TiTaFeCo in F-43m, No. 216 was studied in hybrid DFT (HSE06) (remark: doubtful), where its net magnetization equals 0.46 μ_B/atom. half-Heusler TiPtGe in F-43m (+2.4% biaxial strain in the (110) plane, other dimensions held) was studied in B3PW91, where its calculated direct band gap equals 2.760 eV. Co2Ni2Cu3 in Imm2 (-0.5% uniaxial strain along [001]) was studied in DFT (r2SCAN), where its calculated energy band gap equals 0.00 eV. antiperovskite Co4N (under an applied pressure of 16 GPa) was studied in DFT (r2SCAN), where its net magnetization equals 1.32 μ_B/atom. Within DFT (r2SCAN), Cu6AlSn in P-6m2, No. 187 (with the lattice vectors of Cu6InSn) is found to have a calculated energy band gap of 0.00 eV. C2H2Cl4 in P21/c was studied in rVV10, where its mean atomic volume equals 16.9 Å³/atom. In experiments on C2H2Cl4 (P21/c), the volume is 18.25 Å³/atom (150 K, diffraction). Zn4P6N12S in I-43m, No. 217 was studied in DFT (r2SCAN) (remark: doubtful), where its hole effective mass mh* harmonically averaged over directions equals 2.016 m₀. CuAuInAlTe4 in I-4, No. 82 ((110) in-plane biaxial strain of +0.8%) was studied in HISS, where its calculated energy band gap equals 1.11 eV. cubic BaSnO3 (under an applied pressure of 2 GPa) was studied in DFT-PBEsol, where its B0 equals 160 GPa. As measured, BaSnO3 (Pm-3m) at ambient pressure has a bulk modulus of 145.8 GPa (polycrystal, 95% dense, ultrasonic pulse-echo). Within PET-OMat-S (machine-learned potential), LaCsSe2 in R-3m is found to have a mean atomic volume of 36.8 Å³/atom. Within hybrid DFT (HSE06), MgCdSc3Ag in I4/mmm (+1% biaxial strain in the (110) plane) is found to have a density of states within about 0.4 eV of the Fermi energy of 0.592 states/eV per atom, a strain-induced change in total energy of 1.544 meV atom⁻¹ and a ⟨σ∥⟩ (tension positive) of 1.073 GPa. Within hybrid DFT (HSE06), WMoCo in Imm2, No. 44 is found to have a mean atomic volume of 13.9 Å³/atom. V2Mn3CoSn2 in R3m, No. 160 was studied in HSE12s (remark: doubtful), where its calculated direct band gap equals 1.172 eV. B2 YPd was studied in hybrid DFT (HSE06), where its density of states within about 0.2 eV of the Fermi energy equals 0.465 states/eV per atom and its mean Fermi speed equals 9.467 10⁵ m/s. Within PET-OMat-S (machine-learned potential), InAlNSb in P21/m, No. 11 is found to have a Voigt–Reuss–Hill shear modulus of 33.22 GPa, an E_VRH of 82.22 GPa, a polycrystalline Poisson's ratio ν (Hill average) of 0.237, a polycrystalline longitudinal sound velocity of 4.115 km/s, a polycrystalline transverse sound velocity of 2.414 km/s and an elastic Debye temperature θD of 292.5 K. Within rVV10, C10H4Bi2S2 in P21/c, No. 14 ((001) in-plane biaxial strain of -1%) is found to have a density of states within about 0.4 eV of the Fermi energy of 0.105 states/eV per atom, a strain-induced change in total energy of 0.660 meV atom⁻¹ and a ⟨σ∥⟩ (tension positive) of -0.684 GPa. W3MoCu2Al10 in P4/mmm (-0.5% biaxial strain in the (001) plane) was studied in DFT (r2SCAN), where its calculated energy band gap equals 0.00 eV. Within HLE16, C20H18 in C2, No. 5 ((001) in-plane biaxial strain of +3.6%) (remark: doubtful) is found to have an average electron effective mass of 4.76 m₀. ordered Sn0.5Ge0.25Si0.25N in I-4, No. 82 was studied in PBEsol+D3, where its density of states within about 0.2 eV of the Fermi energy equals 0.082 states/eV per atom. Within r2SCAN+rVV10, AuCoO2 in P63/mmc, No. 194 (-1.5% uniaxial deformation along [0001]) is found to have a strain-induced change in total energy of 3.005 meV atom⁻¹ and a uniaxial tensile stress (negative in compression) of -5.987 GPa. ordered KGeAs0.5Sb0.25P0.25 in Cm, No. 8 was studied in hybrid DFT (HSE06), where its calculated energy band gap equals 0.85 eV. Within DFT (r2SCAN), RuCoNiAl3 in P-3m1, No. 164 (0% unlike-species pairs, P-3m1 ordering) is found to have a calculated energy band gap of 0.00 eV. Ni7PdAl4 in Pm was studied in HISS, where its calculated energy band gap equals 0.00 eV. TiMo3Se2Te6 in P3m1 (-1.5% biaxial strain in the (0001) plane, other dimensions held) was studied in DFT (LDA), where its density of states within about 0.4 eV of the Fermi energy equals 0.342 states/eV per atom.